| Compound | Symmetry | System | measured | Method | Remark | Result |
|---|---|---|---|---|---|---|
| Al3V3N8 | Pm | - | - | rev-vdW-DF2 | doubtful | average electron effective mass 2.41 m₀ |
| NbZrSe$_{4}$ | P$\bar{3}$m1 | - | - | GFN1-xTB (tight binding) | doubtful: it relaxed to a cell whose proportions differ from the given one's by over 8%; without LO-TO splitting | top zone-centre optical mode 241 cm-1 |
| tungsten diarsenide | C2/m | on the lattice of NbAs2 | - | GGA-PBE | - | average nearest-neighbor distance 2.629 angstrom; average nearest-neighbor distance at the 11-coordinate W site 2.865 angstrom |
| Mo$_{2}$W$_{2}$S$_{7}$Se | P3m1 | -2% biaxial strain in the (0001) plane | - | SevenNet-l3i5+D3(BJ) (machine-learned potential) | - | strain energy 12.41 meV per atom; half-trace of the in-plane stress tensor (compression negative) -5.833 GPa |
| InSrGe | Pnma | +1% uniaxial strain along [100] | - | GGA-PBEsol | - | longest Sr–neighbour distance in the first coordination sphere 3.775 angstrom; avg. transverse strain ε$_{T}$ -0.188 % |
| Zn$_{3}$CdSe$_{4}$ | P3m1 | - | - | PET-OMat-S (machine-learned potential) | - | mean atomic volume 25.1 Å³ per atom |
| α-GeTe | R3m | at 1.5 GPa | GeTe (Fm-3m) at ambient pressure: volume = 27.27 Å³/atom (diffraction) | GGA-PBEsol | - | mean atomic volume 25.3 Å³ per atom |
| In$_{2}$SeS | Pmn2$_{1}$ | -1.6% biaxial strain in the (001) plane | - | r2SCAN meta-GGA | - | mean atomic volume 25.7 Å³ per atom |
| AlBN$_{2}$ | P3m1 | +1% biaxial strain in the (0001) plane | - | GLLB-SC | - | calculated minimum direct energy gap 7.010 eV |
| CuAsBr4 | C2/m | at 0.5 GPa | - | MACE-MPA-0+D3(BJ) (machine-learned potential) | without LO-TO splitting | top zone-centre optical mode 221 cm-1 |
| K$_{4}$PI | R$\bar{3}$m | - | - | r2SCAN meta-GGA | - | ΔE$_{f}$ -0.82 eV/atom |
| Pd$_{3}$TeSe$_{5}$ | P3m1 | - | - | DFT-LDA | - | mean atomic volume 20.0 Å³ per atom |
| SbAlP$_{2}$ | P$\bar{4}$m2 | - | - | GGA-PBEsol | - | density of states within about 0.2 eV of the Fermi energy 0.376 states/eV per atom; mean Fermi speed 5.166 10⁵ m/s |
| AgNiAu$_{2}$ | F$\bar{4}$3m | at 10 GPa | - | GGA-PBEsol | - | mean Fermi speed 6.123 10⁵ m/s |
| SrCs$_{3}$ | Pm$\bar{3}$m | - | - | r2SCAN meta-GGA | - | theoretical density 2.060 g/cm^3; average nearest-neighbor distance 5.175 angstrom; unit cell dimension a 7.319 angstrom; average nearest-neighbor distance at the 12-coordinate Cs site 5.175 angstrom |
| HfZrGe2O8 | I-4 | - | - | HSE06 hybrid DFT | - | calculated bandgap 5.73 eV |
| CdBaOS | Cmcm | - | - | GGA-PBEsol | - | hole effective mass (harmonic mean over directions) 0.620 m₀ |
| NbTi$_{5}$O$_{10}$ | Amm2 | - | - | GGA-PBEsol | - | density of states within about 0.4 eV of the Fermi energy 0.549 states/eV per atom |
| Al3PAs2 | Imm2 | - | - | SevenNet-l3i5 (machine-learned potential) | - | ΔE$_{f}$ -0.55 eV/atom |
| Pb$_{2}$LuAsO$_{6}$ | P4/mmm | at 20 GPa | - | r2SCAN meta-GGA | doubtful | d$_{min}$(O–first shell) 1.679 angstrom |
| In2GaAlO6 | R3, No. 146 | (0001) biaxial strain, ε = +3% | - | r2SCAN+D4 | - | average electron effective mass 0.24 m₀ |
| BiVBr6 | - | sheet | - | WC | - | magnetization M 0.25 μB per atom |
| InGa3N4 | R3m | - | In0.25Ga0.75N (alloy, wurtzite, P63mc): band gap = 2.71 eV (film, spectroscopic ellipsometry) | DFT-LDA | - | calculated minimum direct energy gap 0.455 eV |
| Zn$_{3}$MgO$_{4}$ | P3m1 | -0.5% biaxial strain in the (0001) plane | - | GGA-PBE | - | strain energy 0.454 meV per atom; half-trace of the in-plane stress tensor (compression negative) -1.040 GPa |